Simulation summary

Ag3AsS4 in Pmn21 was studied in PET-MAD-S 1.6 (machine-learned potential), where its formation energy equals -0.17 eV per atom. ordered NiGe0.5Si0.5 in P4/nmm (+3% equibiaxial strain in (001)) was studied in PET-OMat-S (machine-learned potential), where its energy relative to the unstrained cell equals 15.09 meV/atom and its mean in-plane stress, positive in tension equals 6.236 GPa. TaP in I41md (-1.5% biaxial strain in the (100) plane) was studied in r2SCAN, where its volume equals 15.5 Å³ per atom. Within TPSS, alpha-O3W in P4/nmm (remark: doubtful: it includes the strain energy of another functional's geometry) is found to have an energy relative to the P21/c structure of -4.56 meV/atom. AsCaMg2Sb in P3m1 was studied in optPBE-vdW, where its theoretical smallest direct gap equals 1.061 eV. CoY3Zn2 in P4/mmm was studied in PBEsol, where its spin polarisation near the Fermi level equals -11.32 % and its largest spin moment on one atom equals 0.732 μB. Within r2SCAN, CdCl12Cs4Sc2 in R-3m is found to have a formation energy of -2.26 eV per atom. Ta4RhSi in I422 was studied in optB86b-vdW, where its density of states within about 0.2 eV of the Fermi level equals 0.837 states/eV per atom. ordered Si0.5Ge0.5O2 in I-4 (+1.8% shear, axes [100] and [001]) was studied in GLLB-SC (remark: doubtful), where its hole mass (harmonic mean over directions) equals 5.835 m_e. BaSbAs in P21/m was studied in MACE-MPA-0 (machine-learned potential), where its bulk modulus equals 33 GPa. Within PBEsol0, C16H8F2N2O2 in P2_1/c is found to have a theoretical smallest direct gap of 2.380 eV. As measured, C16H8F2N2O2 (P21/c) has an optical gap of 1.66 eV (film, 20 nm, UV-vis absorption). CFe2LaSi2Y in Cm (uniaxial strain ε = +2.4% along [010]) was studied in HSE03, where its theoretical band gap equals 0.00 eV.